Calculated properties

crystal & space group & system & functional & remark & result & experiment \\
\hline
Si$_{5}$GeN$_{8}$ & Pm, No. 6 & - & GFN1-xTB (tight binding) & - & hole effective mass (harmonic mean over directions) 1.837 m_0 & - \\
CsCoCl$_{3}$ (cesium trichlorocobaltate(II)) & P6$_{3}$/mmc, No. 194 & spin polarisation off & r2SCAN+rVV10 & doubtful: it includes the strain energy of another functional's geometry & total energy with respect to the ferromagnetically initialised solution 1262 meV per Co atom & - \\
L11 CoPt & - & - & WC & - & calculated E$_{gap}$ 0.0 eV & CoPt (P4/mmm): band gap 0 eV (metallic, no gap) \\
Al$_{3}$InN$_{4}$ & Pm, No. 6 & lattice parameters set to InGa$_{3}$N$_{4}$ values & PBEsol0 & - & calculated E$_{gap}$ 3.5 eV & - \\
TiSiC$_{2}$ & P6$_{3}$mc, No. 186 & - & GGA-PBE & doubtful & electron effective mass 0.78 m_0 & - \\
ZnCd$_{4}$Te$_{5}$ & Cm, No. 8 & - & HSE06@PBE & - & calculated minimum direct band gap 1.581 eV & Cd0.8Zn0.2Te (alloy, F-43m): optical gap 1.57 eV (300 K, transmission cut-on energy, optical transmission) \\
Ge$_{3}$C & P$\bar{4}$m2, No. 115 & - & GFN1-xTB (tight binding) & - & mean atomic volume 18 Å3/atom & - \\
Ga$_{5}$PAs$_{4}$ & Cm, No. 8 & - & r²SCAN & - & formation energy from the elements -0.5 eV per atom & - \\
Zn$_{2}$MgO$_{3}$ & R3, No. 146 & under an applied pressure of 10 GPa & HSE06@PBE & - & calculated E$_{gap}$ 3.5 eV & Zn2MgO3 (alloy, P63mc): band gap 3.99 eV (film, optical transmission) \\
rock-salt sodium bromide & Fm$\bar{3}$m, No. 225 & -0.75% biaxial strain parallel to (111) & PBE+SOC & - & calculated E$_{gap}$ 4.1 eV & unstrained NaBr (Fm-3m): band gap 7.1 eV \\
AgCuAl2 & P4mm & +1.5% uniaxial strain along [100] & PET-OMat-S (machine-learned potential) & - & mean atomic volume 15 Å3/atom & - \\
In$_{4}$P$_{2}$AsSb & R3m, No. 160 & -0.8% biaxial strain parallel to (0001) & PBE+D3 & - & elastic strain energy 1.259 meV/atom; direction-averaged in-plane stress σ$_{ip}$ (positive for tension) -0.875 GPa & - \\